Simulation summary

[r2SCANh] Ba4Ti3O10 [Fmm2] (remark: without LO-TO splitting): maximum zone-center phonon frequency (no LO-TO splitting) = 666 1/cm
[r2SCAN0] Sr3GeO5 [I4/mcm] (remark: without LO-TO splitting): maximum zone-center phonon frequency (no LO-TO splitting) = 830 1/cm
[r2SCANh] zincblende GaAs (remark: without LO-TO splitting): maximum zone-center phonon frequency (no LO-TO splitting) = 269 1/cm; vs experimental value: highest zone-centre phonon = 269 cm⁻¹ (far-infrared ellipsometry)
[r²SCAN] SrScO(BO3) [Pnma] (remark: without LO-TO splitting): maximum zone-center phonon frequency (no LO-TO splitting) = 1376 1/cm
[HSE06] TlAs3O8 [C2/c] (remark: without LO-TO splitting): maximum zone-center phonon frequency (no LO-TO splitting) = 907 1/cm
[r2SCAN+U] quadruple perovskite SrCu3Sn4O12 (remark: without LO-TO splitting): maximum zone-center phonon frequency (no LO-TO splitting) = 682 1/cm
[r²SCAN] HfSi2O6 [C2/c] (remark: without LO-TO splitting): maximum zone-center phonon frequency (no LO-TO splitting) = 1114 1/cm
[r2SCANh] Li3TaO4 [P2/c] (remark: without LO-TO splitting): maximum zone-center phonon frequency (no LO-TO splitting) = 821 1/cm
[r2SCAN+U] calcite-type FeBO3 [R-3c] (remark: without LO-TO splitting): maximum zone-center phonon frequency (no LO-TO splitting) = 1227 1/cm
[r²SCAN] Nd2MgO4 [Pnma] (remark: without LO-TO splitting): maximum zone-center phonon frequency (no LO-TO splitting) = 677 1/cm
[r2SCANh] In2MoO6 [P4_2/mnm] (remark: without LO-TO splitting): maximum zone-center phonon frequency (no LO-TO splitting) = 833 1/cm
[r²SCAN] Ca2Si5N8 [Cc] (remark: without LO-TO splitting): maximum zone-center phonon frequency (no LO-TO splitting) = 1107 1/cm
[r²SCAN] Y2TiO5 [Pnma] (remark: without LO-TO splitting): maximum zone-center phonon frequency (no LO-TO splitting) = 681 1/cm
[r2SCAN+U+rVV10] Li8Fe4O11 [P1] (remark: without LO-TO splitting): maximum zone-center phonon frequency (no LO-TO splitting) = 678 1/cm
[r2SCAN+U] CuAs2O6 [C2/m] (remark: without LO-TO splitting): maximum zone-center phonon frequency (no LO-TO splitting) = 754 1/cm
[r2SCAN+U] Ag2NiMnO4 [P2/m] (remark: without LO-TO splitting): maximum zone-center phonon frequency (no LO-TO splitting) = 639 1/cm